Measurements on NaF (Fm-3m) find a highest zone-centre phonon of 250.5 cm⁻¹. With vdW-DF2, we obtain for rock-salt sodium fluoride (Fm-3m) (remark: without LO-TO splitting) a highest phonon wavenumber at q = 0 (without LO–TO splitting) of 246 1/cm.
With B3LYP, we obtain for kagome-staircase nickel orthovanadate a polycrystalline shear modulus G of 68.2 GPa, an effective isotropic Young modulus Y of 175 GPa, an aggregate Poisson's ratio of 0.281, a c$_{11}$ of 210 GPa, a c$_{12}$ of 81.0 GPa and a c$_{13}$ of 87.9 GPa.
Experiment gives Sc2O3 (Ia-3) a band gap of 6.0 eV (approximate). With DD-r²SCANH, we obtain for cubic scandium(III) oxide (Ia-3) (on the r2SCAN structure) a theoretical E$_g$ (direct) of 6.69 eV.
Experimentally, LaRh (Cmcm) has a formation enthalpy of -113 kJ/mol (298 K, high temperature calorimetry). With revPBE, we obtain for intermetallic LaRh (Cmcm) an E$_f$ of -0.72 eV atom⁻¹.